Crystal & Symmetry & Case & Functional & Remark & Result & experimental value \\
\hline
BiSbSeTe$_2$ & - & atomically thin sheet, uniaxial strain of +0.8% in the sheet plane, transverse to the shortest primitive vector & RPBE+D3 & doubtful & electron affinity 4.43 eV & - \\
orthorhombic ordered Sn$_{0.5}$Si$_{0.25}$Ge$_{0.25}$O$_2$ & Pmmm & - & rigid-ion Morse (force field) & - & shear modulus (Hill average) 124.6 GPa; Young's modulus (Hill average) 318.8 GPa; highest zone-centre vibration of the computed cell 978.4 cm⁻¹; energy relative to the Imm2 order 12.39 meV/atom; Poisson's ratio (Hill average) 0.280; longitudinal speed of sound in a polycrystal 8.116 km/s & - \\
trigonal ordered CdS$_{0.5}$Se$_{0.5}$ & P3m1 & (11$\bar{2}$0) biaxial strain, ε = +0.75% & PBE+D3(BJ) & - & calculated smallest direct gap 0.894 eV & - \\
orthorhombic TaS & Pnma & lattice parameters set to VS values & GGA-PBE & - & density of states within about 0.4 eV of the Fermi level 0.466 states/eV per atom & - \\
rhombohedral InAlO$_3$ & R32 & (0001) biaxial strain, ε = -0.5% & r²SCAN & doubtful & hole mass (harmonic mean over directions) 1.661 m_e & - \\
orthorhombic MgZn$_2$O$_3$ & Cmc2$_1$ & +4.5% [010]/[100] shear strain & LDA & - & calculated band gap 1.67 eV & MgZn2O3 (alloy, P63mc): band gap = 3.99 eV (film, optical transmission) \\
rhombohedral PtNi$_3$Al$_4$ & R3 & - & MACE-MPA-0 (machine-learned potential) & without LO-TO splitting & highest zone-center phonon frequency 355 cm-1 & - \\
cubic Pb & Fm$\bar{3}$m & - & MEAM (force field) & - & volume 30.3 Å³/atom & volume = 30.33 Å³/atom (diffraction) \\
cubic RbF & Fm$\bar{3}$m & +1% uniaxial strain parallel to [110] & rSCAN & - & calculated band gap 6.59 eV & unstrained RbF (rock salt, Fm-3m): band gap = 10.3 eV (mostly low-temperature values) \\
monoclinic GeSi$_2$O$_6$ & C2 & (100) plane strained biaxially by +1.5%, remaining dimensions unchanged & GGA-PBE & - & mean electron effective mass 0.55 m_e & - \\
orthorhombic RuNbO$_4$ & Cmmm & - & GGA-PBE & - & density of states within about 0.2 eV of the Fermi level 0.659 states/eV per atom & - \\
monoclinic ordered Sn$_{0.125}$Si$_{0.875}$C & Pm & (001) biaxial strain, ε = +1.5% & revPBE & doubtful & mean electron effective mass 0.37 m_e & - \\
tetragonal Ti$_4$NiP & P4/mcc & (100) biaxial strain, ε = -1.5% & GGA-PBEsol & - & lattice constant c 4.812 Å; density 5.509 g/cm³; mean distance to the nearest neighbour 2.486 Å; shortest distance from Ni to its first shell of neighbours 2.406 Å; longest distance from Ni to its first shell of neighbours 2.562 Å & - \\
delafossite InAgO$_2$ & R$\bar{3}$m & lattice parameters set to LuAgO$_2$ values & GGA-PBEsol & - & mean distance to the nearest neighbour 2.097 Å; mean distance from the In site to its 6 nearest neighbours 2.213 Å & - \\
rhombohedral InTe & R3m & lattice parameters set to InSe values & PET-MAD-S 1.6+D3(BJ) (machine-learned potential) & - & lowest optical phonon at the zone centre (negative if imaginary) 34.58 cm⁻¹ & - \\
cubic Au$_3$Sn & Fm$\bar{3}$m & - & r²SCAN & - & density of states within about 0.2 eV of the Fermi level 0.199 states/eV per atom; mean Fermi velocity 11.51 10⁵ m/s & - \\